- In4 S2 Se3 (space group C2/m, monoclinic): DFT-r2SCAN volume 24.8 Å³ per atom
- SrC2 (space group P42/mnm): r2SCAN+rVV10 density 3.033 g/cm³, mean distance to the nearest neighbour 1.722 Å, lattice constant a 4.651 Å, lattice constant c 5.651 Å, mean distance from the Sr site to its 2 nearest neighbours 2.663 Å [expt.: SrC2 (tetragonal, I4/mmm): density 3.2 g/cm³]
- ZrPdIn2 (space group P4/mmm): vdW-DF3-opt1 volume 19.3 Å³ per atom
- Hg2 Pb1 Te4 Zn1 (space group P-4m2, tetragonal): DFT-HSE06 (remark: without LO-TO splitting) top optical phonon 168 cm⁻¹
- B2 In1 N3 (space group P3m1, trigonal): DFT-r2SCAN density 5.638 g/cm³, mean distance to the nearest neighbour 1.620 Å, lattice constant a 2.867 Å, lattice constant c 14.77 Å, mean distance from the B site to its 4 nearest neighbours 1.680 Å
- Mg5 S1 Se1 Te3 (space group R3m, rhombohedral), +1.6% [0001] uniaxial strain, lateral dimensions fixed: DFT-PBEsol lowest optical phonon at the zone centre (negative if imaginary) 26.69 cm⁻¹, mean electronic relative permittivity 5.279, long-wavelength refractive index (mean over directions) 2.298, birefringence (extraordinary less ordinary index) -0.005
- Au1 In1 Ni1 (space group F-43m, cubic): optB88-vdW volume 18.4 Å³ per atom
- Mg6 S1 Se2 Te3 (space group Pm, monoclinic), (100)-plane biaxial strain: +1.2%: DFT (LDA) energy relative to the unstrained cell 1.563 meV/atom, mean in-plane stress, positive in tension 0.731 GPa
- Cd1 Hg1 S1 Te1 (space group Pmm2, orthorhombic): Stillinger-Weber (force field) lowest optical phonon at the zone centre (negative if imaginary) 43.28 cm⁻¹
- Ge2 Hf1 O8 Ti1 (space group I-4, tetragonal), under an applied pressure of 4 GPa: DFT-r2SCAN change in volume -1.709 %
- XeCl2 (space group I4/mmm): HSE06+D3 lowest optical phonon at the zone centre (negative if imaginary) 44.04 cm⁻¹
- Cd2 Ir9 Mg1 (space group Imm2, orthorhombic): DFT-PBEsol density of states within about 0.4 eV of the Fermi level 0.659 states/eV per atom, shear modulus (Hill average) 125.1 GPa, Young's modulus (Hill average) 326.8 GPa, highest zone-centre vibration of the computed cell 332.5 cm⁻¹, energy of mixing from MgIr3 and CdIr3 in the Imm2 structure -5.972 meV/atom, Poisson's ratio (Hill average) 0.306
- SrHfV2O8 (space group C2/m): vdW-DF2 computed band gap 2.78 eV
- Ge1 Pt1 Zr1 (space group P63mc, hexagonal): LDA+SOC (remark: doubtful: it includes the strain energy of another functional's geometry) energy of formation -0.98 eV per atom
- Al1 S1 Si1 (space group R-3m, rhombohedral): r2SCAN+rVV10 lowest optical phonon at the zone centre (negative if imaginary) 77.65 cm⁻¹, mean lattice thermal conductivity at 300 K 29.19 W/(m K), lattice thermal conductivity across the c axis at 300 K 42.05 W/(m K), mean lattice thermal conductivity at 300 K with a single isotope of each element 29.84 W/(m K)
- Cd5 S1 Se4 (space group I-4, tetragonal): HISS volume 27.8 Å³ per atom
- Au1 Pd2 Zn3 (space group P4/mmm, tetragonal), (001)-plane biaxial strain: +1%: DFT-HSE06 lowest optical phonon at the zone centre (negative if imaginary) 60.24 cm⁻¹
- Hg1 Pb2 S1 Se2 (space group P3m1, trigonal): N12 hole mass (harmonic mean over directions) 0.675 m_e
- As1 In1 O1 Zn1 (space group R-3m, rhombohedral): SevenNet-0 (machine-learned potential) energy of formation -0.68 eV per atom
- Ta3Ir2NiZnAl2 (space group Amm2): MACE-MPA-0 (machine-learned potential) energy of formation -0.54 eV per atom
- Al2 Mg1 Te4 (space group P-42m, tetragonal): PET-OMat-S (machine-learned potential) elastic constant C44 18.13 GPa, Poisson's ratio (Hill average) 0.276, longitudinal speed of sound in a polycrystal 3.479 km/s, transverse speed of sound in a polycrystal 1.936 km/s, elastic Debye temperature 199.7 K
- Br1 F2 Rb1 (space group P63/mmc, hexagonal): DFT-PBEsol hole mass (harmonic mean over directions) 2.713 m_e, elastic constant C11 20.90 GPa, elastic constant C12 11.35 GPa, elastic constant C13 12.77 GPa, elastic constant C33 23.00 GPa
- Bi1 Cs1 H1 Y1 (space group P3m1, trigonal): DFT-r2SCAN (remark: doubtful) mean electron mass 2.62 electron masses
- Y3Ag2In (space group P4/mmm): DFT (LDA) density of states within about 0.2 eV of the Fermi level 0.818 states/eV per atom
- cubic antiperovskite Ca3NSb, under an applied pressure of 3 GPa: DFT-PBEsol volume 21.2 Å³ per atom [expt.: Ca3NSb (Pm-3m) at ambient pressure: volume 22.87 Å³/atom (diffraction)]
- Ag1 Au1 Ge1 Mg1 S4 (space group I-4, tetragonal): PBEsol+D3(BJ) energy of formation -0.52 eV per atom
- In2 La1 Pd1 Si1 (space group Imm2, orthorhombic): DFT-r2SCAN lowest optical phonon at the zone centre (negative if imaginary) 26.95 cm⁻¹
- Cu4 Pt1 Ti1 (space group F-43m, cubic), under +1.5% shear between [110] and [001]: DFT-PBEsol density of states within about 0.2 eV of the Fermi level 0.412 states/eV per atom, energy relative to the unstrained cell 0.615 meV/atom, shear stress 1.097 GPa
- SbP (space group P-3m1): optB88-vdW density of states within about 0.4 eV of the Fermi level 0.176 states/eV per atom
- PtPdNi2Si2 (space group P4mm), -1.6% uniaxial strain along [001]: DFT-r2SCAN resistivity times mean free path, ρλ (along c) 30.96 10⁻¹⁶ Ω m², energy relative to the unstrained cell 2.741 meV/atom, uniaxial stress, positive in tension -4.374 GPa
- Hf1 O8 Sn3 (space group P-4m2, tetragonal): DFT-r2SCAN (remark: without LO-TO splitting) top optical phonon 761 cm⁻¹
- Al1 Zn3 (space group C2/m, monoclinic), +2% equibiaxial strain in (010), other strain components zero: DFT-PBEsol computed band gap 0.00 eV